Task: estimate the DFT (r2SCAN) result for ZrCuKTeSe2 [Pnma, #62].
Answer: density 4.95 g/cm³, energy above competing phases -15 meV/atom and cohesive energy 4.18 eV/atom

Q: What does hybrid DFT (HSE06) give for CsMg4B3N6 [C2/m]?
A: The calculated band gap is 2.33 eV.

Task: estimate the DFT (r2SCAN) result for PtCo2N [P6_3/mmc, #194] (no spin).
Answer: volume 10.5 Å³ per atom

Q: What does r2SCAN+U give for TiO2(H)?
A: The volume is 12.9 Å³ per atom.
Experimentally, TiO2 (P42/mnm) has a volume of 10.39 Å³/atom (300 K, diffraction).